* tetragonal Nb1 O6 Sr2 Ti1 in I4/m: SevenNet-0 (machine-learned potential) mean atomic volume 13 Å³ per atom
* monoclinic Pt1 Si4 Ta2 W1 in Pm, +1.5% uniaxial strain along [010]: PBE mean atomic volume 15 Å³ per atom
* TiSnTaSe6, sheet: LDA density of states within about 0.2 eV of the Fermi energy 0.210 states/eV per atom
* monoclinic Ge1 Ni3 Pt1 Si3 in Pm, +3% uniaxial strain along [100]: LDA (remark: doubtful) total energy per atom referenced to zero strain 6.979 meV/atom
* Cs2NaSbCl6 double perovskite: PET-MAD-S 1.6 (machine-learned potential) G_Hill 11.84 GPa, Young's modulus E in the Hill approximation 29.87 GPa, C11 43.01 GPa, C12 9.81 GPa, C44 9.41 GPa, polycrystalline Poisson's ratio ν (Hill average) 0.262
* BaGeF2I2 in R-3m: LDA mean atomic volume 26 Å³ per atom
* orthorhombic PZT 50/50 in Pmm2, +1% biaxial strain in the (100) plane, other dimensions held: PBEsol calculated minimum direct energy gap 2.251 eV
* hexagonal Ag1 Ga1 S1 Se1 in P-6m2: r²SCAN+D3(BJ) mean atomic volume 24 Å³ per atom
* ZnHgSTe in R3m: PBE (remark: doubtful: it includes the strain energy of another functional's geometry) ΔE_f -0.4 eV per atom
* monoclinic Ge2 Ni3 Pd1 Si2 in Pm, at 10 GPa: LAK density of states within about 0.2 eV of the Fermi energy 0.248 states/eV per atom
* Nb2Ti3W3N8 in P3m1, +3% biaxial strain in the (0001) plane: r2SCAN unit cell dimension a 2.979 Å, unit cell dimension c 22.25 Å, ρ 9.642 g/cc, mean nearest-neighbour (NN) spacing 2.188 Å, shortest W–neighbor distance in the first coordination shell 2.160 Å, longest W bond length in the first coordination shell 2.213 Å
* tetragonal As1 Ni1 V4 in P4/mcc: PBE unit cell dimension a 5.773 Å, unit cell dimension c 4.867 Å
* trigonal Co1 Ni1 Pt1 in P3m1: r2SCAN density of states within about 0.2 eV of the Fermi energy 0.974 states/eV per atom, average Fermi velocity 3.811 10⁵ m/s, spin polarization near the Fermi level -68.88 %, largest on-site spin moment 2.006 μ_B
* orthorhombic Co12 Nb3 Ta1 in Pmm2, -3.6% uniaxial strain along [010]: PBEsol density of states within about 0.4 eV of the Fermi energy 1.074 states/eV per atom, total energy per atom referenced to zero strain 18.83 meV/atom, axial stress under uniaxial loading (tensile positive) -14.83 GPa
* antifluorite potassium telluride, -1% biaxial strain in the (110) plane: PBE0@PBE calculated band gap E_g 3.6 eV
* orthorhombic Ag3 Ni3 Sn2 in Pmm2: PBE unit cell dimension a 4.456 Å, cell parameter along the b axis 5.682 Å, unit cell dimension c 5.121 Å, ρ 9.440 g/cc, mean nearest-neighbour (NN) spacing 2.688 Å, shortest Ni–neighbor distance in the first coordination shell 2.628 Å
* Hf4CN3 in C2/m, started as C2/m (form 2): PET-MAD-S 1.6 (machine-learned potential) ΔE_f -1.8 eV per atom
* rhombohedral Ag1 Br2 Hg1 in R3m: PET-MAD-S 1.6 (machine-learned potential) (remark: doubtful: it relaxed to a cell whose proportions differ from the given one's by over 8%) ΔE_f -0.3 eV per atom
* orthorhombic Co2 Cu1 Ge2 in Pmma, -0.8% biaxial strain in the (100) plane: PBE density of states within about 0.2 eV of the Fermi energy 0.581 states/eV per atom, spin polarization near the Fermi level -10.99 %, largest on-site spin moment 0.372 μ_B, total energy per atom referenced to zero strain 1.664 meV/atom, mean in-plane stress (negative in compression) -2.558 GPa
* Ga4AlAs5 in I-4, -2.4% biaxial strain in the (001) plane: PBEsol (remark: doubtful) total energy per atom referenced to zero strain 9.787 meV/atom
* cubic BZO in Pm-3m, +1.5% biaxial strain in the (001) plane: RPBE mean atomic volume 16 Å³ per atom; vs observed: unstrained BaZrO3 (Pm-3m): volume 14.73 Å³/atom (diffraction)
* tetragonal Al5 Co2 Pt1 Ru2 in P4mm, +2.4% uniaxial strain along [001]: PBE net magnetization 0.0 μB/atom
* trigonal C3 Si2 Ti1 in P3m1, -3% biaxial strain in the (0001) plane: PBEsol out-of-plane strain normal to (0001) 1.430 %
* trigonal S7 Se1 W4 in P3m1, at 1 GPa: SevenNet-0+D3(BJ) (machine-learned potential) mean atomic volume 17 Å³ per atom